1. low cristobalite (SiO2), under uniaxial strain of +2% in the [110] direction, other dimensions fixed: GGA-PBEsol calculated direct gap E_g,dir 5.511 eV [expt.: unstrained SiO2 (P42/mnm): optical gap 8.75 eV (single crystal, 290 K, optical absorption threshold)]
2. trigonal SnVTe4 (space group P3m1): PBE+D3(BJ) crystal density 6.848 g/cm3, avg. NN distance r_NN 2.828 angstrom, length of lattice vector a 3.939 angstrom, c-axis lattice parameter 12.27 angstrom, average Te-site bond length (3 nearest neighbors) 2.831 angstrom